Computed values

When Ta4Al23 (P63/mmc, No. 194) is calculated with r²SCAN, the mass density is 4.829 g/cc, the nearest-neighbor distance averaged over all atoms is 2.713 Å, the unit-cell parameter a is 7.861 Å, the length of lattice vector c is 17.28 Å and the average Ta-site bond length (12 nearest neighbors) is 2.771 Å.
We ran HSE06 on AuAgS4 (P2/c, No. 13) (+2% isotropic strain within the (001) plane) and found that its calculated min. direct gap is 1.679 eV, its strain energy Es is 2.818 meV/atom and its average of the two in-plane principal stresses (tension taken as positive) is 1.109 GPa.
We ran PBEsol on Sr2FeTaO6 (P4/mmm, No. 123) and found that its average DOS within approximately ±0.2 eV of the Fermi level is 0.266 states/eV per atom, its spin polarisation of the electronic states near the Fermi level is -42.75 % and its maximum local spin moment is 2.973 Bohr magnetons.
We ran MGGAC on NaNbTe2 (P-6m2) and found that its effective mass of electrons is 0.50 m_0.
When CuSeO3 (P21/m, No. 11) is calculated with PBEsol, the ΔEf is -0.55 eV atom⁻¹. Experimentally, CuSeO3 (phase not stated) has a formation enthalpy of -386.9 kJ/mol (single crystal, 298.15 K, solution calorimetry).
We ran vdW-DF-C09 on ScSn2TaO6 (Fm-3m, No. 225) and found that its reciprocal of the direction-averaged inverse hole effective mass is 0.385 m_0.
When CaIn2GeCl6 (R3, No. 146) is calculated with r²SCAN, the effective mass of electrons is 0.91 m_0.
We ran HISS on Co6PtNi (C2/m, No. 12) and found that its calculated energy gap is 0.00 eV.
We ran r²SCAN on Ti2Pd3NiGe3 (Amm2, No. 38) (+1.5% isotropic strain within the (001) plane) and found that its average DOS within approximately ±0.2 eV of the Fermi level is 0.874 states/eV per atom, its strain energy Es is 4.554 meV/atom and its average of the two in-plane principal stresses (tension taken as positive) is 3.274 GPa.
When BaMgIn3 (I-4m2, No. 119) is calculated with PET-OMAD-S (machine-learned potential), the V/N is 28.5 A^3/atom.
When Ga4BP5 (R3m, No. 160) (P = 6 GPa) is calculated with RS-DDH, the calculated energy gap is 1.41 eV.
When Sc3CoAg2 (P4/mmm, No. 123) is calculated with MGGAC, the magnetization M is 0.09 μ_B/atom.
We ran r²SCAN on BaLaFeNbO6 (Cm, No. 8) and found that its ΔEf is -2.99 eV atom⁻¹.
We ran r²SCAN on wadsleyite (Mg2SiO4) (Imma) (at 5 GPa) and found that its V/N is 9.3 A^3/atom. Experiment gives Mg2SiO4 (Imma) at ambient pressure a volume of 9.61 Å³/atom (diffraction).
We ran LDA on MgHg3SSe3 (P3m1, No. 156) and found that its V/N is 26.2 A^3/atom.
When TaAs (Fm-3m, No. 225) is calculated with AM05+SOC, the average DOS within approximately ±0.2 eV of the Fermi level is 0.757 states/eV per atom and the average Fermi velocity is 5.865 10⁵ m/s.
When Li5BiO5 (C2/m, No. 12) is calculated with TASK, the reciprocal of the direction-averaged inverse hole effective mass is 1.204 m_0.
When As2SSe2 (C2/m, No. 12) is calculated with rev-vdW-DF2, the V/N is 23.0 A^3/atom.
We ran PET-OMat-S (machine-learned potential) on Np2Rh2Zn (P4/mbm, No. 127) and found that its minimum optical phonon frequency ω_min at the Γ point (imaginary modes negative) is 50.90 cm⁻¹.
When PdAgCuS4 (Imma, No. 74) is calculated with r²SCAN, the unit-cell parameter a is 6.704 Å, the lattice constant b is 7.099 Å, the length of lattice vector c is 10.99 Å, the mass density is 5.157 g/cc, the nearest-neighbor distance averaged over all atoms is 2.352 Å and the min. Ag–1NN distance is 2.450 Å.
When Bi2Ir2O7 pyrochlore (+1.5% equibiaxial strain in (111), other strain components zero) is calculated with r²SCAN, the reflectance at 589 nm is 13.05 %, the n at 589 nm is 2.087, the optical constant k at λ = 589 nm is 0.268, the n at 193 nm is 1.606 and the optical constant k at λ = 193 nm is 1.652.
We ran PET-OMat-S (machine-learned potential) on Ni4CuAl3 (P4/mmm, No. 123) and found that its elastic tensor component C44 is 121.8 GPa, its Poisson's ratio (Hill) is 0.375, its speed of sound (longitudinal, polycrystalline) is 5.774 km s⁻¹, its shear sound speed (polycrystalline) is 2.586 km s⁻¹ and its Debye characteristic temperature from elastic data is 381.6 K.
When TaNb2MoC4 (P-1, No. 2) (P-1-ordered) is calculated with v2-sregTM (remark: doubtful: the cells may differ in a second way, such as a distortion that only some of them made, so their differences needn't come from the stated change), the average DOS within approximately ±0.4 eV of the Fermi level is 0.304 states/eV per atom.
We ran r²SCAN on Mn3AsCl2Br (Pm, No. 6) and found that its magnetization M is 2.11 μ_B/atom.